Calculated properties

| formula | space group | case | experimental value | theory | remark | cell volume per atom [Å³ per atom] |
|---|---|---|---|---|---|---|
| AsCa3Hg2P3 | #8 | - | - | GGA-PBEsol | - | 21.9 |
| Ge3SiC4 | P-6m2 | +1% uniaxial strain along [11-20] | - | GFN1-xTB (tight binding) | doubtful: it relaxed to a cell whose proportions differ from the given one's by over 8% | 18.5 |
| Mo4Nb2Ti | #160 | - | - | r²SCAN | - | 16.9 |
| MgGa6Al | P4/mmm | at 2.5 GPa | - | PET-OMat-S (machine-learned potential) | - | 17.7 |
| MoN2Sc | #166 | - | - | SCAN+rVV10 | - | 10.4 |
| Ca8Zn6AlCd | Cmmm | - | - | GGA-PBEsol | - | 24.0 |
| Cu2MnPt | #123 | - | - | PET-OMat-S (machine-learned potential) | - | 13.5 |
| Cu6Si | #166 | - | - | r²SCAN+rVV10 | - | 11.4 |
| CuMo8 | I4/mmm | +1% uniaxial strain along [110] | - | PET-OMAD-S (machine-learned potential) | - | 15.0 |
| ordered Al0.25In0.75Se | #1 | P1 configuration, 50% heteroatomic pairs | - | rev-vdW-DF2 | - | 28.6 |
| Mg3Hg2Se5 | I-4m2 | +1.5% biaxial strain in the (001) plane | - | MACE-MPA-0 (machine-learned potential) | - | 28.9 |
| PdSiTe | #29 | +2% biaxial strain parallel to (100) | - | SevenNet-l3i5 (machine-learned potential) | - | 20.7 |
| BiBr6CaCs | #163 | - | - | PET-OMAD-S (machine-learned potential) | - | 41.8 |
| Fe3Mn2PdPt2 | #25 | - | - | GGA-PBEsol | not the ground state | 13.4 |
| C3Ge3Si2 | #42 | - | - | OFR2 | - | 13.4 |
| Mn3Sn | #225 | under uniaxial strain of -1.5% in the [001] direction | unstrained Mn3Sn (P63/mmc): volume 15.77 Å³/atom (diffraction) | HSE06 | not the ground state; doubtful | 18.1 |
| Rb3TaTe4 | I-43m | +2.4% biaxial strain in the (001) plane | - | HSE06 | - | 46.2 |
| Co4Fe4MnNi | #99 | under uniaxial strain of +3% in the [110] direction | - | MEAM (force field) | - | 11.6 |
| Li2O6SiW | #146 | - | - | GGA-PBEsol | - | 9.7 |
| GaN2Y | #166 | - | - | LAK | - | 12.3 |
| AlNiPdTi | #187 | -2% biaxial strain parallel to (10-10) | - | EAM (force field) | - | 16.0 |
| C2H6Zn | #14 | 2 GPa | - | HSE06+D3 | - | 8.5 |
| AgAlO2 | P63/mmc | - | volume 11.09 Å³/atom (diffraction) | TPSS | - | 11.2 |
| CdCoF5 | Immm | spins ferromagnetic | - | r²SCAN | - | 14.2 |
| Al2AsIn4P5 | #156 | -1.6% biaxial strain parallel to (0001) | - | HSE06 | - | 23.7 |
| MgLa2NbO6 | R-3 | - | - | PET-OMat-S (machine-learned potential) | - | 13.0 |
| OsAs6O12 | R-3 | - | - | optPBE-vdW | - | 14.9 |
| B2Fe5Ti | #71 | - | - | GGA-PBEsol | - | 10.3 |
| F4Li2Mg | #65 | - | - | GGA-PBEsol | - | 10.3 |
| Co2Si6Ti | #164 | -2% biaxial strain parallel to (11-20) | - | PET-OMat-S (machine-learned potential) | - | 13.9 |
| CGaHf2 | #160 | 8 GPa | - | SCAN+rVV10 | - | 15.1 |
| MgO7Si2Zn2 | #113 | - | - | SevenNet-0 (machine-learned potential) | - | 12.3 |